HSE run on MgLaMn2Al (I-4m2) (remark: doubtful: it relaxed to a cell whose proportions differ from the given one's by over 8%) finished: V/N = 24.0 Å³ per atom
r2SCAN+rVV10 run on TiFe2Co2Au (Imm2) (remark: doubtful) finished: total magnetic moment per atom = 1.20 Bohr magnetons per atom
r²SCAN run on C16 Zr2Ni (I4/mcm) finished: a = 6.473 Å, cell length c = 5.239 Å, D_calc = 7.296 g/cc, mean distance to the closest neighbouring atom = 2.707 Å, minimum distance from Zr to its nearest neighbors = 2.751 Å, distance from Zr to its farthest first-shell neighbor = 3.422 Å [observed: a = 6.477, c = 5.241 Å, density = 7.234 g/cm³ (single crystal, 293 K)]
PET-MAD-S 1.6 (machine-learned potential) run on CaSiN2 (I-42d) finished: enthalpy of formation = -1.45 eV atom⁻¹
PET-OMat-S (machine-learned potential) run on Ag5In (C2/m) finished: V/N = 18.6 Å³ per atom
HISS run on rock-salt GeSe (Fm-3m) finished: calculated min. direct gap = 0.337 eV [observed: GeSe (orthorhombic layered, Pnma): smallest direct gap = 1.21 eV (300 K, photoreflectance)]
HSE run on RhSi2 (Fm-3m) finished: lowest zone-centre optic mode frequency (negative when imaginary) = 281.6 1/cm
r²SCAN run on TiNiAl2 (Cmcm) finished: enthalpy of formation = -0.56 eV atom⁻¹
PET-OMAD-S (machine-learned potential) run on ZrAgAl (P-6m2) finished: lowest zone-centre optic mode frequency (negative when imaginary) = 99.69 1/cm
PET-MAD-S 1.6 (machine-learned potential) run on Ca2SnO4 (Pbam), (001) biaxial strain, ε = +1.5% (remark: without LO-TO splitting) finished: maximum zone-center phonon frequency (no LO-TO splitting) = 593 1/cm
r²SCAN run on Cu2ZnZrSe4 (I-42m), [001]–[100] shear strain: +4.5% finished: calculated min. direct gap = 1.035 eV
r2SCAN0 run on As2S3 (Pmn21) finished: calculated energy gap = 3.56 eV [observed: As2S3 (phase not stated): band gap = 2.6 eV]